At the DFT (PBEsol) level, monoclinic SnSi3 [Cm] shows an atomic volume of 23.3 Å³/atom.
According to PET-OMAD-S (machine-learned potential), hexagonal MgAl2TiN4 [P-6m2] has an atomic volume of 10.8 Å³/atom.
At the DFT (PBE) level, Ti [P6/mmm] shows an atomic volume of 17.2 Å³/atom. Experiment gives Ti (P63/mmc) a volume of 17.66 Å³/atom (diffraction).
According to r2SCAN meta-GGA, monoclinic HgZn5S4Se2 [Cm] has an atomic volume of 21.5 Å³/atom.
According to PET-OMat-S+D3(BJ) (machine-learned potential), rhombohedral bismuth trisulfide [R-3m] has an atomic volume of 25.5 Å³/atom. Experiment gives Bi2S3 (Pnma) a volume of 24.91 Å³/atom (diffraction).
According to PET-MAD-S 1.6 (machine-learned potential), trigonal Si2SnC [P31m] has an atomic volume of 17.2 Å³/atom.
At the MACE-MPA-0+D3(BJ) (machine-learned potential) level, orthorhombic Bi2O2BrCl [Imma] shows an atomic volume of 19.8 Å³/atom.
At the non-SCC DFTB (tight binding) level, beta-Si3N4 [P63/m] shows an atomic volume of 10.5 Å³/atom. Experimentally, it has a volume of 10.39 Å³/atom (200 K, diffraction).